[PBEsol] ZrHf₃O₈ [P4̄m2], biaxially strained by -1.6% in the (100) plane: average volume per atom = 11 A^3/atom
[PBEsol] Ta₂O₅ [Pmmn], uniaxial strain ε = -0.5% along [001]: calculated band gap = 2.0 eV [lab value: unstrained Ta2O5 (Amm2): band gap 4.0 eV (powder, diffuse reflectance)]
[PBEsol] SnHfSr₂O₆ [I4/m], biaxially strained by -0.5% in the (001) plane: a-axis lattice constant = 5.670 Å, c-axis length = 8.246 Å, ρ_calc = 7.122 g/cm³, nearest-neighbor distance averaged over all atoms = 2.160 Å, minimum first-shell distance around O = 2.051 Å, first-shell O bond distance (max.) = 2.066 Å
[r2SCAN] SnO2 [C2/c] (remark: doubtful: it includes the strain energy of another functional's geometry): formation energy = -1.6 eV/atom [lab value: SnO2 (tetragonal, P42/mnm): formation enthalpy -577.6 kJ/mol (298.15 K)]
[PBEsol] NbAl₂BaO₆ [R32]: formation energy = -2.6 eV/atom
[PET-OMat-S (machine-learned potential)] WMo7 [P2/m]: formation energy = 0.0 eV/atom
[PBEsol] Li₅NaSb₂ [P3m1]: GH = 20.87 GPa, VRH Young's modulus = 50.05 GPa, stiffness matrix element C11 = 67.10 GPa, stiffness matrix element C12 = 15.34 GPa, stiffness matrix element C13 = 6.86 GPa
[PBEsol] AlScLa₂O₆ [R3̄]: static dielectric constant ε0 = 34
[r2SCAN] TaLi₃O₄ [Pmn2₁]: average volume per atom = 11 A^3/atom [lab value: TaLi3O4 (C2/c): volume 9.39 Å³/atom (diffraction)]
[PBEsol] Pb₂SSe [R3̄m], biaxially strained by +1% in the (0001) plane (remark: without LO-TO splitting): maximum zone-center phonon frequency (no LO-TO splitting) = 186 cm⁻¹
[r2SCAN] GaP [R-3m]: polycrystalline P-wave velocity = 6.209 km/s, polycrystalline transverse sound velocity = 3.701 km/s, elastic Debye temperature θD = 444.7 K [lab value: GaP (F-43m): longitudinal speed of sound 6.32 km/s (298 K), transverse speed of sound 3.75 km/s, Debye temperature 435 K]
[r2SCAN] BeLa2Sb2Te [P-6m2], at 6 GPa: conduction-band effective mass = 0.47 m_e